With PBEsol, we obtain for InGa2As3 [I-4m2] (+1.2% biaxial strain in the (001) plane) (remark: without LO-TO splitting) a top optical phonon of 245 cm-1.

Calculations on the tin lead silicide Sn2PbSi [P21/m] (on the lattice of Sn2GeSi) with MACE-MPA-0 (machine-learned potential) (remark: without LO-TO splitting) yield a top optical phonon of 255 cm-1.

Calculations on indium antimonide (InSb) (+1% uniaxial strain along [111], other dimensions held) with r2SCAN (remark: without LO-TO splitting) yield a top optical phonon of 171 cm-1. As measured, unstrained InSb (zincblende, F-43m) has a highest zone-centre phonon of 179.6 cm⁻¹ (300 K, polarized micro-Raman).

With PET-OMat-S (machine-learned potential), we obtain for ZnSnPAs [Pmm2] (-1% uniaxial strain along [010]) (remark: without LO-TO splitting) a top optical phonon of 303 cm-1.

With PET-OMat-S (machine-learned potential), we obtain for AuCoSn2 intermetallic [Pmma] (remark: without LO-TO splitting) a top optical phonon of 243 cm-1.

Calculations on CdTiNSb [P3m1] with PET-OMat-S (machine-learned potential) (remark: without LO-TO splitting) yield a top optical phonon of 766 cm-1.

With PBEsol, we obtain for NaBiPI [R3m] (on the lattice of AgBiPI) (remark: without LO-TO splitting) a top optical phonon of 273 cm-1.

Calculations on PbSnO3 [P4mm] (on the lattice of PbTiO3) with PBEsol (remark: without LO-TO splitting) yield a top optical phonon of 814 cm-1.

With PET-OMAD-S+D3(BJ) (machine-learned potential), we obtain for MgScSe2I [I-4m2] (at 4.5 GPa) (remark: without LO-TO splitting) a top optical phonon of 351 cm-1.

With MACE-MPA-0 (machine-learned potential), we obtain for RbScSiO4 [P63] (remark: without LO-TO splitting) a top optical phonon of 1010 cm-1.

Calculations on HgSnCO [R3m] (+3.6% shear strain between [1-100] and [0001]) with WC (remark: without LO-TO splitting) yield a top optical phonon of 611 cm-1.

Calculations on aluminum nitride (AlN) [P63/mmc] with revTPSS (remark: without LO-TO splitting) yield a top optical phonon of 783 cm-1. In experiments on AlN (F-43m), the highest zone-centre phonon is 646 cm⁻¹ (film, infrared spectroscopic ellipsometry).